## Ta2O5 (C2/m)
PBE0 results
theoretical band gap: 5.40 eV
observed: Ta2O5 (phase not stated): band gap = 3.9 eV

## Ga1 S4 V1 (Cmcm, #63)
PBE results
theoretical band gap: 0.44 eV

## Pt1 S4 Sn1 (P2/m, #10), (001) in-plane biaxial strain of +1%
HSE06@PBE results
remark: doubtful: the step to a band edge, which was taken from another method's bands, may not hold here
theoretical band gap: 1.38 eV

## Cs1 I3 Pb1 (P4/mbm, #127)
PBEsol results
theoretical band gap: 1.32 eV

## LiBiO3 (R-3c), -1% biaxial strain in the (0001) plane
PBEsol results
theoretical band gap: 0.71 eV
observed: unstrained LiBiO3 (Pccn): optical gap = 1.63 eV (diffuse reflectance)

## Ga1 In2 N4 Sc1 (P3m1, #156), (0001) in-plane biaxial strain of +2.4%
PBEsol results
theoretical band gap: 0.75 eV

## Cr2 Tl1 (I4/mmm, #139), uniaxially strained by +1.5% along [001]
PBEsol results
theoretical band gap: 0.00 eV

## In1 Li1 O2 (P4/nmm, #129), (001) in-plane biaxial strain of +1.5%
LDA results
theoretical band gap: 1.23 eV
observed: In1 Li1 O2 (I41/amd): optical gap = 4.0 eV (from a Tauc plot, at an unstated temperature, by diffuse reflectance, on a powder)